Computed values

According to PET-MAD-S 1.6 (machine-learned potential), rhombohedral CaPdF6 (space group R-3) (remark: doubtful: it relaxed to a cell whose proportions differ from the given one's by over 8%) has an E_form of -2.53 eV per atom.

At the PBE level, monoclinic RuCoPt2Si8 (space group P2/m) (remark: doubtful: it includes the strain energy of another functional's geometry) shows an E_form of -0.41 eV per atom.

At the PBE level, tetragonal PbSi2C3 (space group I-4m2) shows an E_form of 0.45 eV per atom.

According to PBEsol, trigonal Mg2SiO4 (space group P-3m1) has an E_form of -2.87 eV per atom. In experiments on Mg2SiO4 (Pnma), the formation enthalpy is -2177 kJ/mol (298 K, Kubaschewski's thermochemical tables).

According to PBE, hexagonal Ca2Hg2CS (space group P-6) has an E_form of -0.11 eV per atom.

At the PBEsol level, tetragonal Ba3ZrNb2O9 (space group P4/mmm) shows an E_form of -3.10 eV per atom.

According to BLYP, trigonal PtNiGe (space group P3m1) (remark: doubtful: it includes the strain energy of another functional's geometry) has an E_form of -0.11 eV per atom.

According to PET-OMat-S (machine-learned potential), rhombohedral CrAl5 (space group R-3c) has an E_form of -0.10 eV per atom.

At the PET-OMat-S (machine-learned potential) level, GdRu4Ga8 (space group I4/mmm) shows an E_form of -0.34 eV per atom.

At the PBEsol level, Hf2ZrTaO8 (space group Amm2) shows an E_form of -3.22 eV per atom.

At the PET-OMAD-S (machine-learned potential) level, rock-salt GeSe (space group Fm-3m) shows an E_form of -0.24 eV per atom. When GeSe (Pnma) is measured, the formation enthalpy is -50.3 kJ/mol (298.15 K).

According to PBE, orthorhombic BaGe (space group Cmcm) (remark: doubtful: it includes the strain energy of another functional's geometry) has an E_form of -0.59 eV per atom.

At the LDA level, orthorhombic SnTi2O6 (space group C222) (remark: doubtful: it includes the strain energy of another functional's geometry) shows an E_form of -2.62 eV per atom.

At the PET-OMat-S (machine-learned potential) level, D0c Pt3Al shows an E_form of -0.70 eV per atom. In the lab, Pt3Al (P4/mbm) shows a formation enthalpy of -280 kJ/mol (quoted from the de Boer 1988 and Pretorius 1991 compilations).

According to r2SCAN, tetragonal Sr2SnTiO6 (space group P4mm) (remark: doubtful: it includes the strain energy of another functional's geometry) has an E_form of -2.99 eV per atom.

According to r2SCAN, trigonal InB2P3 (space group P3m1) (remark: doubtful: it includes the strain energy of another functional's geometry) has an E_form of -0.10 eV per atom.